DFT results

Compound & Space group & System & Method & Result & experiment \\
\hline
wurtzite mercuric sulfide & - & (11-20) slab, t_film = 8.3 Å & hybrid DFT (HSE06) & calculated minimum vertical band gap 1.805 eV & bulk HgS (P3221): band gap 2.0 eV \\
ordered Hf0.75Ti0.25O2 & #215 & neutral O monovacancy (V(O)) (3-fold site), 24-atom supercell, referenced to the pure elements & DFT (PBEsol) & defect formation enthalpy ΔHf 6.14 eV & - \\
PbSiGe10 & #1 & - & DFT (PBEsol) & volumetric mass density 6.292 g/cc; average nearest-neighbour interatomic distance 2.494 Å; lattice parameter a 5.962 Å; lattice parameter b 6.005 Å; lattice parameter c 7.088 Å; mean separation ⟨d⟩ between lead and its 4 closest neighbors 2.760 Å & - \\
24R-SiC & R3m & Al substituting for Si (site 3 of 8), 4.17% Al & DFT (PBEsol) & calculated largest gap near EF 1.260 eV; calculated gap between the highest occupied and lowest unoccupied levels 0.000 eV & undoped SiC (24R, R3m): band gap 2.73 eV (indirect, exciton energy gap, free-exciton binding energy not added, low temperature, optical absorption and luminescence) \\